According to DFT (LDA), RbInS2 [I-42d, #122] (at 3 GPa) has a cell volume per atom of 25 Å³/atom. Experimentally, RbInS2 (C2/c) at ambient pressure has a volume of 29.33 Å³/atom (diffraction).

According to DFT (PBEsol), sinoite (Si2N2O) (-1.5% biaxial strain in the (010) plane) (remark: doubtful) has a harmonic mean of the directional hole effective masses of 2.916 m0.

According to r²SCAN+SOC, TiTaSi2 [Pm] (at 5 GPa) has a density of states N(E) averaged over approximately EF ± 0.4 eV of 0.480 states/eV per atom.

At the DFT (r2SCAN) level, B2 CoGa shows a cell volume per atom of 12 Å³/atom. Experiment gives CoGa (Pm-3m) a volume of 11.98 Å³/atom (diffraction).

At the DFT (r2SCAN) level, cubic perovskite SrSnO3 (at 2.5 GPa) (remark: doubtful) shows a harmonic mean of the directional hole effective masses of 1.018 m0.

According to DFT (r2SCAN), LaRh2As2 [P4/nmm] (+1.5% biaxial strain in the (001) plane) has a lattice strain perpendicular to the (001) planes of -1.705 %.

At the GFN1-xTB (tight binding) level, GaP [P63/mmc, #194] (at 1.5 GPa) shows a G_VRH of 15.84 GPa, a Young's modulus E in the Hill approximation of 41.99 GPa, a C11 of 169.1 GPa, a C12 of 96.93 GPa, a C13 of 5.89 GPa and a C33 of 17.36 GPa. When GaP (F-43m) at ambient pressure is measured, the shear modulus is 56.5 GPa and the Young's modulus is 140 GPa.

According to DFT (PBEsol), Cu4In3GaO8 [P2/m] (at 3 GPa) has a maximum first-shell bond length around gallium of 2.053 Å and a relative volume variation of -2.158 %.

At the DFT (LDA) level, PbGeO3 [Cm] shows a cell volume per atom of 14 Å³/atom. In experiments on PbGeO3 (R-3), the volume is 17.08 Å³/atom (293 K, diffraction).

At the DFT (r2SCAN) level, Ge2Sc2SeTe4 [Cm, #8] shows a density of 5.346 g/cm3, a ⟨dNN⟩ of 2.745 Å, a lattice constant a of 13.22 Å, a lattice constant b of 5.829 Å, a c lattice constant of 9.348 Å and a β (conventional cell) of 134.7 deg.

At the DFT (LDA) level, Mg2SiO4 [P-3m1] shows a theoretical smallest direct gap of 4.896 eV. When Mg2SiO4 (forsterite, olivine, Pnma) is measured, the band gap is 8.8 eV (approximate).

According to SevenNet-l3i5 (machine-learned potential), PtNi3Ge2Si2 [P4mm] has a lowest Γ-point phonon frequency excluding acoustic modes (imaginary reported as negative) of 53.60 cm⁻¹.

According to GW (G0W0 from LDA), Sr2H2ClBr [P4mm, #99] (at 12 GPa) has a theoretical band-gap energy of 5.0 eV.

According to DFT (PBE), ScAlN2 [P4/mmm] (+1.5% biaxial strain in the (100) plane) (remark: without LO-TO splitting) has a maximum zone-center phonon frequency (no LO-TO splitting) of 584 cm⁻¹.

According to PBE+D3(BJ), SnSiO4 [F222] (-3% biaxial strain in the (001) plane) has a total energy per atom referenced to zero strain of 5.624 meV atom⁻¹ and a mean in-plane stress σ∥ (positive = tensile) of -1.738 GPa.

According to DFT (PBE), ScNbO4 [P-4m2, #115] has a cell volume per atom of 11 Å³/atom.

At the DFT (PBE) level, CoPd [R-3m, #166] (+2% uniaxial strain along [0001]) shows a magnetic moment of 1.1 μB/atom. Measurements on unstrained CoPd (Fm-3m) find a saturation moment per atom of 1.16 μB (extrapolated to 0 K and infinite field, magnetic induction).

According to MACE-MPA-0 (machine-learned potential), Sn2GeSiO8 [Pm, #6] (+1.5% biaxial strain in the (001) plane, other dimensions held) has a total energy per atom referenced to zero strain of 6.834 meV atom⁻¹ and a mean in-plane stress σ∥ (positive = tensile) of 6.628 GPa.

At the DFT (PBE) level, ZnO [P42/mnm, #136] (+0.5% biaxial strain in the (001) plane) shows a lowest Γ-point phonon frequency excluding acoustic modes (imaginary reported as negative) of 58.06 cm⁻¹.

At the DFT (PBE) level, ScYAlN3 [P3m1] shows a harmonic mean of the directional hole effective masses of 0.433 m0.

According to DFT (PBE), Pd2Na [P63/mmc, #194] (+1.2% biaxial strain in the (0001) plane) has a lattice strain perpendicular to the (0001) planes of -0.770 %.

At the DFT (LDA) level, FeCoPtRh [Pmmm, #47] (on the lattice of FeCoPtNi) shows a magnetic moment of 1.0 μB/atom.

At the hybrid DFT (HSE06) level, a sheet of BiAs5Se2Te7 (on the lattice of BiSb5Se2Te7) shows an ionization potential of 5.7 eV.

According to DFT (PBE), inverse Heusler Mn2CoAl (remark: doubtful) has a cell volume per atom of 12 Å³/atom.

At the DFT (PBE) level, Dy2LaCo13Si2 [P6/mmm, #191] shows a lattice constant a of 5.093 Å and a c lattice constant of 11.26 Å.

At the PBE+D3 level, ordered AlP0.5As0.5 [P3m1, #156] shows a cell volume per atom of 22 Å³/atom.

According to DFT (PBE), B5N2P3 [Imm2, #44] has a cell volume per atom of 9 Å³/atom.

According to DFT (PBEsol), CrMoN2 [P-3m1, #164] (+2.25% uniaxial strain along [1-100]) has a mean lateral strain ε_lat of -0.512 %.

According to DFT (PBE), InAlPAs [P3m1, #156] (-1.6% biaxial strain in the (0001) plane) has a cell volume per atom of 24 Å³/atom.

At the DFT (PBE) level, ordered Sc0.125In0.875N [C2/m, #12] shows a lattice constant a of 21.70 Å, a lattice constant b of 3.318 Å, a c lattice constant of 5.738 Å, a density of 7.752 g/cm3, a ⟨dNN⟩ of 2.330 Å and a β (conventional cell) of 95.19 deg.

At the AM05 level, WRu2 [Fd-3m, #227] shows a density of states N(E) averaged over approximately EF ± 0.2 eV of 1.302 states/eV per atom.

According to DFT (PBE), FeCoNi2 [F-43m, #216] (at 3 GPa) has a density of states N(E) averaged over approximately EF ± 0.2 eV of 1.121 states/eV per atom, an average Fermi velocity of 2.187 10⁵ m/s, a spin polarization P close to the Fermi level of -70.68 % and a max. atomic spin moment ms of 2.688 μ_B.